Computed values

Formula; Symmetry; Case; Functional; V/N [Å³/atom]; experimental value
ScBiAl2O6; R3; -; PET-OMat-S (machine-learned potential); 10.7; -
MnVNP; Cc; +0.8% equibiaxial strain in (001); PBEsol; 10.9; -
Zr3SnO8; I-42m; -; PET-MAD-S 1.6 (machine-learned potential); 11.4; -
TiSO5; Pnma; uniaxial strain ∥ [010]: +2%; PBEsol; 13.9; unstrained TiSO5 (Pnma): volume 12.95 Å³/atom (298 K, diffraction)
Cs4SeS4; P-43m; +1.5% equibiaxial strain in (111); PBEsol+D3(BJ); 35.3; -
LaLuO3; P3m1; at p = 4 GPa; PBE; 14.3; -
TaMo2; I4/mmm; -; PBE; 16.5; -
Nb5MoN6; P-6m2; -; LDA; 10.2; -
PbGeO4; Cmmm; -; LDA; 11.4; -
MnFePdNi; P4mm; -; PBEsol; 12.5; -
Hf3ZrO8; Amm2; +0.75% equibiaxial strain in (001); PBE; 11.4; -
WMoO6; Imma; +1.5% biaxial strain in the (001) plane; PBEsol; 14.2; -
Si3Ge2Sn; P3m1; -; LAK; 24.2; -
SrFeSiO2; P4/mmm; -; PBE; 15.1; -
AgNS2; Imm2; at p = 8 GPa; r2SCAN+D3(BJ); 14.9; -
CoNi3Si8; Pmmm; +2% equibiaxial strain in (001); PBE; 13.5; -
Na5NiSO2; P4/mmm; +2% biaxial strain in the (100) plane; PBEsol; 19.0; unstrained Na5NiSO2 (P4/mmm): volume 18.99 Å³/atom (diffraction)
Ti2CdPb; Pmmm; -1.5% equibiaxial strain in (001); PBE; 19.5; -
cubic CsSnBr3; Pm-3m; -1% equibiaxial strain in (110); r2SCAN; 39.4; -
Hf2Ti3N5; Immm; -1.5% equibiaxial strain in (010); PBEsol; 10.0; -
Li2Nb2O3S3; R3; -; PBEsol; 14.6; -
InGa3P3As; Cm; -2% equibiaxial strain in (001); PET-OMat-S (machine-learned potential); 22.3; -
Mg2Co3Ni3C2; P-4m2; -1.5% equibiaxial strain in (001); LDA; 10.0; -
HfZrCrN3; P3m1; -; r2SCAN; 10.8; -
WFeCo2P2; Pmc21; -4.5% equibiaxial strain in (001); MACE-MPA-0 (machine-learned potential); 10.9; -
CaSnHfTiO6; F-43m; -; MACE-MPA-0 (machine-learned potential); 13.0; -
NbSi2; P6/mmm; -; MACE-MPA-0 (machine-learned potential); 14.9; NbSi2 (P6222): volume 14.60 Å³/atom (diffraction)
Fe2Ru2Ni; I4mm; -; PBEsol; 11.9; -
CsBiO2; C2/c; -; AM05; 24.7; -
LaNi2P2; I4/mmm; -; PBEsol; 14.9; volume 15.47 Å³/atom (diffraction)
Cd4ZnTe5; Imm2; -2% equibiaxial strain in (001); bond-order (force field); 32.0; -
MgCdSSe; P3m1; -; vdW-DF-cx; 26.0; -